At the HSE06 level, monoclinic PdSi (palladium monosilicide) (space group C2/m) shows a volume of 15.0 Å³/atom. In the lab, PdSi (Pnma) shows a volume of 14.51 Å³/atom (diffraction).

At the HSE06 level, HgZn4S2Te3 (space group Cm) (-2.25% biaxial strain in the (001) plane) shows a volume of 25.6 Å³/atom.